Calculated properties

Compound	Symmetry	System	Functional	Remark	Result	measured
Cd4Hg3S6Se	P1, No. 1	Te-for-S substitution (site 6 of 6), 1 of 12 replaced	r²SCAN	-	lattice parameter a 4.234 Å; lattice constant b 9.437 Å; c 10.36 Å; ⟨d⟩ from the doped site to its 4 NNs 2.786 Å; atomic volume change ΔΩ/Ω_0 2.342 %	-
ThOI2	R3m	Y substituting for Th, 1 in 7	r²SCAN+D3(BJ)	-	lattice parameter a 3.998 Å; c 24.93 Å; ⟨d⟩ from the doped site to its 3 NNs 2.336 Å; atomic volume change ΔΩ/Ω_0 -0.688 %	-
Co2FeGa	Fm-3m, No. 225	Mo-for-Fe substitution, 1 of 8 replaced	r²SCAN	-	lattice parameter a 5.697 Å; ⟨d⟩ from the doped site to its 8 NNs 2.480 Å; atomic volume change ΔΩ/Ω_0 1.359 %	-
Ge	P4_32_12, No. 96	substitutional Be atom (site 2 of 2), 1 of 24 replaced	PBEsol	-	lattice parameter a 5.922 Å; c 6.748 Å; ⟨d⟩ from the doped site to its 4 NNs 2.294 Å; atomic volume change ΔΩ/Ω_0 -2.881 %	-
K2TaNbO6	Imm2	-	r²SCAN	-	lattice parameter a 5.675 Å; lattice constant b 7.960 Å; c 5.687 Å	-
AsIn7P6	P1, No. 1	-	PBEsol	-	lattice parameter a 4.180 Å; lattice constant b 9.333 Å; c 10.23 Å	-
La2MgPt3Zn4	C222, No. 21	Hg-for-Zn substitution (site 1 of 3), 1 of 12 replaced	r²SCAN	-	lattice parameter a 5.787 Å; lattice constant b 5.787 Å; c 11.92 Å; ⟨d⟩ from the doped site to its 8 NNs 2.843 Å; atomic volume change ΔΩ/Ω_0 1.237 %	-
AuInLaPd	R3m, No. 160	Cd-for-Au substitution, 1 of 8 replaced	r²SCAN	-	lattice parameter a 4.766 Å; c 14.26 Å; ⟨d⟩ from the doped site to its 10 NNs 3.132 Å; atomic volume change ΔΩ/Ω_0 0.932 %	-
BaRuO3	P63mc	Fe substituting for Ru, 16.7% Fe	r²SCAN	-	lattice parameter a 5.741 Å; c 5.004 Å	-
CS3Sc4	I4/mmm, No. 139	-	r²SCAN	-	lattice parameter a 5.093 Å; c 10.25 Å; crystal density 3.598 g cm⁻³; mean nearest-neighbour distance 2.429 Å; shortest interatomic distance d_min 2.224 Å	-
Cu5Pt7	P4mm, No. 99	Ag-for-Cu substitution (site 3 of 5), dopant: Ag, 10%	r²SCAN	-	lattice parameter a 2.762 Å; c 22.00 Å; ⟨d⟩ from the doped site to its 12 NNs 2.768 Å; atomic volume change ΔΩ/Ω_0 1.757 %	-
In2Al5Sb7	I-4m2	Sn substituting for Al (site 3 of 3), 1 in 10	r²SCAN	-	lattice parameter a 4.468 Å; c 44.34 Å; ⟨d⟩ from the doped site to its 4 NNs 2.898 Å; atomic volume change ΔΩ/Ω_0 1.978 %	-
BP2Ru3Sc3	P-62m, No. 189	-	r²SCAN	-	lattice parameter a 6.565 Å; c 3.402 Å	-
C8Hf3NbTa4	P2/m, No. 10	Sc-for-Ta substitution (site 1 of 3), 1 of 8 replaced	r²SCAN	-	lattice parameter a 6.416 Å; lattice constant b 3.203 Å; c 9.069 Å; ⟨d⟩ from the doped site to its 6 NNs 2.277 Å; atomic volume change ΔΩ/Ω_0 0.550 %	-
ordered Sn0.125Ge0.875Se	Pm, No. 6	-	rVV10	-	lattice parameter a 8.993 Å; lattice constant b 3.989 Å; c 11.40 Å	-
Y4SiSbTe2	P2/m	P substituting for Te (site 2 of 2), 25% P	r²SCAN	-	lattice parameter a 7.410 Å; lattice constant b 4.284 Å; c 7.432 Å; ⟨d⟩ from the doped site to its 6 NNs 3.033 Å; atomic volume change ΔΩ/Ω_0 -3.024 %	-
Al3Ga2In2N7	Cm, No. 8	Mg-for-Al substitution (site 3 of 3), 1 of 6 replaced	r²SCAN	-	lattice parameter a 23.24 Å; lattice constant b 3.235 Å; c 4.641 Å; ⟨d⟩ from the doped site to its 4 NNs 2.077 Å; atomic volume change ΔΩ/Ω_0 1.642 %	-
BaBiCuTe3	P-1, No. 2	-	r²SCAN	-	lattice parameter a 4.461 Å; lattice constant b 9.639 Å; c 9.783 Å	-
C7Ta5Ti2	R-3m, No. 166	Zr-for-Ti substitution, dopant: Zr, 16.7%	r²SCAN	-	lattice parameter a 3.145 Å; c 53.89 Å; ⟨d⟩ from the doped site to its 6 NNs 2.272 Å; atomic volume change ΔΩ/Ω_0 1.244 %	-
At	-	substitutional Te atom in a sheet, 1 of 32 replaced	r²SCAN	doubtful: the cells may differ in a second way, such as a distortion that only some of them made, so their differences needn't come from the stated change	lattice parameter a 4.659 Å; lattice constant b 10.37 Å; ⟨d⟩ from the doped site to its 4 NNs 3.316 Å; per-atom area change ΔA/A_0 3.378 %	-
Ba2CuGa7	Cmm2, No. 35	-	r²SCAN	-	lattice parameter a 6.342 Å; lattice constant b 6.349 Å; c 10.84 Å	-
AlCl6Fr2Na	Fm-3m, No. 225	-	HSE06	-	lattice parameter a 10.46 Å; crystal density 4.108 g cm⁻³; mean nearest-neighbour distance 2.675 Å; shortest interatomic distance d_min 2.349 Å	-
BaCdAsF	P4/nmm	-	PBEsol	-	lattice parameter a 4.380 Å; c 9.462 Å; crystal density 6.289 g cm⁻³; mean nearest-neighbour distance 2.701 Å; shortest interatomic distance d_min 2.640 Å	a = 4.401 Å (powder)
HfTi4MoN6	C2/m	-	r²SCAN	-	lattice parameter a 10.09 Å; lattice constant b 3.031 Å; c 8.650 Å	-